Calculated properties

crystal	symmetry	observed	theory	result
Cu2O(SO4)	C2/c	Cu2O(SO4) (C2/m): volume 11.94 Å³/atom (diffraction)	r²SCAN+U	cell volume per atom 10.8 Å³ per atom
FeIr₈	#139	-	r²SCAN	formation energy per atom -0.03 eV per atom
K₃Nb₂O₉Os	#63	-	HSE	calculated Eg (direct) 1.79 eV
InS₂Sc	#11	-	r²SCAN+rVV10	formation energy per atom -1.52 eV per atom